SiO2 (P21/c) by DFT-r2SCAN -> mean atomic volume 14.3 Å3/atom [measured: SiO2 (P3121): volume 12.56 Å³/atom (diffraction)]
Al₂In₂PAs₃ (C2/m), biaxial ε∥ = +3.6%, (001) plane by DFT-PBEsol -> mean atomic volume 20.6 Å3/atom
InGa₃PSb₃ (P3m1), under uniaxial strain of -3% in the [11̄00] direction by DFT-HSE06 -> mean atomic volume 27.7 Å3/atom
Cr₂Ni (Fmmm) by AM05 -> mean atomic volume 10.7 Å3/atom
CaTiCu₂Ge (I4̄m2) by optB88-vdW -> mean atomic volume 18.1 Å3/atom
CaO₂ (Immm), under 2.5 GPa pressure by PET-OMat-S (machine-learned potential) -> mean atomic volume 12.8 Å3/atom
Mg₆Pd₂Cu (P3̄m1) by r2SCAN+SOC -> mean atomic volume 17.4 Å3/atom
In₃GaAl₂P₆ (P3m1) by PET-MAD-S 1.6+D3(BJ) (machine-learned potential) -> mean atomic volume 22.7 Å3/atom
Sc₃ZnN (P6₃/m) by DFT-r2SCAN -> mean atomic volume 17.4 Å3/atom
Sb₄AlNAs₄ (I4̄), under uniaxial strain of +0.5% in the [110] direction by DFT-r2SCAN -> mean atomic volume 25.0 Å3/atom
Nb₂VMn₃ (P4/mmm), biaxial ε∥ = +1%, (110) plane by SOGGA -> mean atomic volume 13.1 Å3/atom
Ti₃RuAl₃Sn₂ (P6̄2m) by MACE-MPA-0 (machine-learned potential) -> mean atomic volume 17.8 Å3/atom
CuTaN₂ (R3̄m) by DFT-PBEsol -> mean atomic volume 10.4 Å3/atom [measured: volume 12.38 Å³/atom (293 K, diffraction)]
KSr₂O₆I (R3̄), biaxial ε∥ = +1.5%, (112̄0) plane by DFT-PBEsol -> mean atomic volume 15.6 Å3/atom
MgHg3S2SeTe (Cm) by MACE-MPA-0 (machine-learned potential) -> mean atomic volume 29.4 Å3/atom
Sn₄AsI₃Br₂ (C2/m) by PET-OMat-S (machine-learned potential) -> mean atomic volume 37.9 Å3/atom
HfRhCuZn (I4̄m2) by DFT-PBEsol -> mean atomic volume 14.6 Å3/atom
L21 TiCo₂Si by DFT (LDA) -> mean atomic volume 11.1 Å3/atom
MoAs (P6̄m2) by DFT (LDA) -> mean atomic volume 15.5 Å3/atom
rhombohedral KNbO₃, biaxial ε∥ = +1.6%, (112̄0) plane by AM05 -> mean atomic volume 13.2 Å3/atom [measured: unstrained KNbO3 (P4mm): volume 12.98 Å³/atom (diffraction)]
Ba₅Mg (P4/mmm) by PET-OMat-S (machine-learned potential) -> mean atomic volume 57.5 Å3/atom
Rb₂SCl₄IBr (I4mm) by DFT-r2SCAN -> mean atomic volume 30.7 Å3/atom
FrInO₂ (I4̄2d) by DFT-r2SCAN -> mean atomic volume 21.9 Å3/atom
WPdNi₂ (I4̄m2) by r2SCAN+rVV10 -> mean atomic volume 12.6 Å3/atom